Computed values

According to PBEsol, YLaCl6 in P-6 has a unit-cell parameter a of 7.360 angstrom and a lattice parameter c of 4.157 angstrom. At the PBEsol level, HfTiCN(11-20) in R3m (slab thickness = 7.8 Å) shows a near-Fermi-level density of states (DOS, window half-width ≈ 0.2 eV) of 0.277 states/eV per atom. At the HSE06 level, CdCl2-type cadmium(II) bromide shows a calculated smallest direct gap of 4.150 eV. Experiment gives it a band gap of 4.5 eV. At the LDA level, the neutral point defect V(N) (next to 3 Hf and 3 Zr) in Zr4HfCN4 in C2/m (simulation box of 30 atoms) shows an average displacement of first-nearest-neighbor atoms away from the defect site of 0.071 angstrom and a maximum host-atom displacement of 0.076 angstrom. At the PBEsol level, C11b PdZr2(100) (slab thickness = 8.3 Å) shows an E_surf of 2.11 J/m2. According to PBEsol, SnNiAg2(100) in Pmn2_1 (slab thickness = 9.1 Å) has an average nearest-neighbor distance of 2.692 angstrom, a slab thickness between the outermost nuclei of 7.136 angstrom and a minimum distance between any two atoms of 2.565 angstrom. At the r2SCAN level, the point defect Sn(In) (site 4 of 5) in GaIn5P6 in P3m1 (6.67% Sn doping) shows a calculated largest eigenvalue gap in the neighborhood of the Fermi level of 0.596 eV and a calculated energy separation between the highest filled and lowest empty states of 0.000 eV. According to PBE+D4, ordered Ba0.5Sr0.5FCl(110) in Imma (slab thickness = 6.5 Å) has a valence band maximum below the vacuum level of 6.53 eV. At the HSE06@PBE level, BaSeS(010) in Cc (slab thickness = 4.8 Å) shows a valence band maximum below the vacuum level of 5.91 eV. According to PBE, the point defect Se(P) (next to 3 Al and 1 Ga) in ordered Ga0.5Al0.5P in R3m (biaxial ε∥ = +4.5% in (0001) ({111} in cubic indices), 1/14 substitution) (remark: doubtful: it includes the strain energy of another functional's geometry) has a substitution energy of 0.56 eV. At the r2SCAN level, the point defect Mg(Sn) in ordered Si0.5Ge0.25Sn0.25 in P3m1 (11.1% Mg doping) shows a unit-cell parameter a of 4.039 angstrom, a lattice parameter c of 6.809 angstrom, a mean distance between the dopant and its 4 nearest neighbours of 2.566 angstrom and a change in cell volume per atom of -0.496 %. At the PBE+D3(BJ) level, a two-dimensional crystal of indium monoselenide (InSe) in R3m (3-layer) shows a cleaving energy of 0.32 J/m2. According to PBE, the point defect Al(Hg) in HgCd2S2Se in P3m1 (1 out of 4) has a unit-cell parameter a of 4.258 angstrom, a lattice parameter c of 10.44 angstrom, a mean distance between the dopant and its 4 nearest neighbours of 2.409 angstrom and a change in cell volume per atom of -1.046 %. At the revPBE level, the (11-20) surface of Ge3Si in P3m1 (10.0 Å film, hydrogen-capped) shows a calculated bandgap of 1.31 eV. At the HSE06 level, MgO in Fm-3m shows a calculated largest eigenvalue gap in the neighborhood of the Fermi level of 6.611 eV and a calculated energy separation between the highest filled and lowest empty states of 6.611 eV. In experiments on it, the band gap is 7.5 eV (cubic). At the PET-OMat-S (machine-learned potential) level, thortveitite-type cadmium pyrovanadate shows a G_VRH of 24.60 GPa, a VRH-averaged elastic modulus E of 67.00 GPa, a Poisson's ratio νH in the Hill approximation of 0.362, a polycrystalline P-wave velocity of 5.051 km s⁻¹, a transverse sound velocity vt of the polycrystalline aggregate of 2.352 km s⁻¹ and a Debye temperature from elastic constants of 320.5 K. According to r2SCAN, a (010)-oriented slab of Zn2MgO3 (approximately 15 Å thick, {110} in cubic notation, with cobalt replacing the outermost zinc) has a maximum site-projected spin moment of 2.378 μ_B. According to r2SCAN, a two-dimensional crystal of 3R-tungsten disulphide (2-layer) (remark: doubtful) has a valence band maximum below the vacuum level of 5.38 eV. As measured, WS2 (R3m) has an ionisation energy of 5.74 eV (film, 1 layer). At the LDA level, Al2InScZn2O8 in C2/m (remark: doubtful: it includes the strain energy of another functional's geometry) shows an energy of mixing ΔE_mix (reference states: ZnScAlO4 and ZnInAlO4, both in space group Imma) of 6.893 meV/atom. At the rev-vdW-DF2 level, ordered Sn0.5Ge0.5Se in P4/mmm shows a ρ of 5.826 g/cm^3, an average nearest-neighbor distance of 2.917 angstrom, a mean Sn–neighbor distance (6 nearest neighbors) of 2.920 angstrom and a mean Ge–neighbor distance (6 nearest neighbors) of 2.920 angstrom. According to PBEsol, LuH3O3 in P6_3 has a calculated largest eigenvalue gap in the neighborhood of the Fermi level of 3.790 eV and a calculated energy separation between the highest filled and lowest empty states of 3.790 eV. At the PET-OMat-S (machine-learned potential) level, the (001) surface of MnFeO2 in I41/amd (6.7 Å film) shows an E_surf of 0.69 J/m2. At the SCAN level, In5GaAl2P6Sb2 in Pm shows an energy of mixing ΔE_mix (reference states: In3AlP3Sb and Ga3AlP3Sb, both in space group R3m) of 18.40 meV/atom. At the PBE level, a (110) slab of nickel (Ni) in Fm-3m (slab thickness = 6.1 Å) shows a calculated bandgap of 0.00 eV. In experiments on bulk Ni (Fm-3m), the band gap is 0 eV (a metal, no gap). According to r2SCAN, the (100) surface of HfTiMo2Si4 in C2/m (18.8 Å film) has an E_surf of 2.24 J/m2. According to PBEsol, the neutral point defect V(Pd) in PdPtSe4 in P2_1/c (24-atom supercell, elemental reference states) has a defect formation energy of 1.55 eV. At the PW91 level, HgCd2S2Te(11-20) in P3m1 (slab thickness = 6.4 Å) (remark: doubtful: it includes the strain energy of another functional's geometry) shows an E_surf of 0.22 J/m2. At the PBEsol level, Mo5B2Si in Fmmm shows a near-Fermi-level density of states (DOS, window half-width ≈ 0.4 eV) of 0.615 states/eV per atom. At the PBEsol level, the (010) surface of TiNbSi4 in Amm2 (3.6 Å film) shows a near-Fermi-level density of states (DOS, window half-width ≈ 0.2 eV) of 0.968 states/eV per atom. At the PBEsol level, a neutral N vacancy (next to 6 Sc) in Sc3In2N5 in R-3m (30-atom cell, from the pure elements) shows a defect formation energy of 3.77 eV. According to PBEsol, YLuO3(11-20) in P3m1 (slab thickness = 5.4 Å) has a valence band maximum below the vacuum level of 3.94 eV. According to PBE+D3(BJ), ordered Hf0.5Zr0.5Se0.5S2.5 in Pm has a calculated smallest direct gap of 0.923 eV.